Simulation summary

## Cs3K3MnCl8 (space group R-3m)
r2SCAN+U+rVV10 results
computed least direct gap: 4.07 eV

## C9H18N4O2 (space group P-1)
HSE06 results
computed least direct gap: 5.57 eV
computed band gap with spin-orbit coupling: 5.51 eV

## AgPt2F11 (space group I4/mcm)
HSE06 results
computed least direct gap: 0.75 eV

## Rb2PbCdF6 (space group Fm-3m)
HSE06 results
computed least direct gap: 5.71 eV
computed band gap with spin-orbit coupling: 4.70 eV
computed least direct gap with spin-orbit coupling: 5.44 eV

## CrAmI6 (space group C2/m)
HSE06 results
computed least direct gap: 1.45 eV

## CuAlCOCl4 (space group P-1)
HSE06 results
computed least direct gap: 5.51 eV
computed band gap with spin-orbit coupling: 5.49 eV

## CaSn2S5 (space group P-1)
HSE06 results
computed least direct gap: 1.75 eV
computed band gap with spin-orbit coupling: 1.73 eV
computed least direct gap with spin-orbit coupling: 1.75 eV

## BaSrRu2O8 (space group R-3)
HSE06 results
computed least direct gap: 2.62 eV

## TaWSe4 (space group Pm)
HSE06 results
computed least direct gap: 0.68 eV

## Ba(VO)2(PO4)2 (space group P21/c)
HSE06 results
computed least direct gap: 3.88 eV

## NaLiSr2H6 (space group Fm-3m)
HSE06 results
computed least direct gap: 2.69 eV
computed band gap with spin-orbit coupling: 2.69 eV

## Na2AuP (space group Cmcm)
r²SCAN results
computed least direct gap: 0.57 eV
computed band gap with spin-orbit coupling: 0.40 eV

## paracostibite (cobalt antimony sulfide)
GW (G₀W₀@r2SCAN) results
computed least direct gap: 0.92 eV
quasiparticle weight at valence top: 0.70
quasiparticle weight at conduction bottom: 0.68
computed band gap with spin-orbit coupling: 0.88 eV
computed least direct gap with spin-orbit coupling: 0.93 eV
lab value: band gap = 0.69 eV (thermal gap from high-temperature resistivity, Arrhenius fit of resistivity), band gap = 0.62 eV (single crystal, 10 K, absorption edge in optical conductivity)

## Tl2MgHfO6 (space group R3)
HSE06 results
computed least direct gap: 2.35 eV
computed band gap with spin-orbit coupling: 2.33 eV
computed least direct gap with spin-orbit coupling: 2.33 eV

## YbYGe2O7 (space group C2)
r²SCAN results
computed least direct gap: 1.09 eV
computed band gap with spin-orbit coupling: 0.79 eV

## C6H8O6 (space group P21)
HSE06 results
computed least direct gap: 6.24 eV
computed band gap with spin-orbit coupling: 6.19 eV